Mn-Co-Ga compound Mn₅Co₆Ga (Cmmm)
functional: MACE-MPA-0 (machine-learned potential)
incompressibility: 179 GPa

AgGa₂PSe₂ (I4̄m2), +1% (001) biaxial strain
functional: DFT-HSE06
strain perpendicular to the (001) plane: -1.036 %

Sc₂Ge₂Te₇ (C2/m)
functional: DFT-PBEsol
electronic DOS in a window of about ±0.4 eV centered on the Fermi energy: 0.445 states/eV per atom

stibnite diantimony trisulfide (Pnma), uniaxially strained by -1.5% along [001]
functional: sX-LDA
calculated energy band gap: 1.47 eV
lab value: unstrained Sb2S3 (Pnma): band gap 1.7 eV (0 K)

Rh₃ReAs₄ (rhodium rhenium arsenide) (Pm)
functional: DFT-HSE06
mean atomic volume: 15.3 Å³/atom

bcc elemental tin, pressure: 4.5 GPa
functional: vdW-DF2
mean atomic volume: 29.9 Å³/atom
lab value: Sn (I41/amd) at ambient pressure: volume 27.06 Å³/atom (298 K, diffraction)

ordered In₀.₂₅Al₀.₇₅Sb₀.₅As₀.₅ (R3m), -0.75% (0001) biaxial strain
functional: MACE-MPA-0 (machine-learned potential)
E_strained − E_unstrained: 0.975 meV atom⁻¹
average in-plane stress (σxx + σyy)/2 (tensile > 0): -0.756 GPa

Ca₂YSe₃ (calcium yttrium selenide) (P3̄m1)
functional: MACE-MPA-0 (machine-learned potential)
mean atomic volume: 25.4 Å³/atom

Mn6Ga2Al (C2/m)
functional: DFT-HSE06
electronic DOS in a window of about ±0.2 eV centered on the Fermi energy: 0.290 states/eV per atom
electron spin polarization in an energy window around EF: -26.22 %
highest spin magnetic moment among all atomic sites: 3.955 Bohr magnetons

Pb3Nb2O8 (R-3m)
functional: DD-r²SCANH
calculated energy band gap: 4.69 eV
lab value: Pb3Nb2O8 (phase not stated): band gap 2.72 eV

Pt-Au-Sn compound Pt₃AuSn₈ (R3̄), pressure: 3 GPa
functional: DFT-r2SCAN
electronic DOS in a window of about ±0.4 eV centered on the Fermi energy: 0.464 states/eV per atom

W₃ZrS₇Te (P3m1), pressure: 2 GPa
functional: DFT (LDA)
remark: doubtful: the average over energy may be far from the value at the Fermi level itself, and can even change the other way
electronic DOS in a window of about ±0.4 eV centered on the Fermi energy: 0.159 states/eV per atom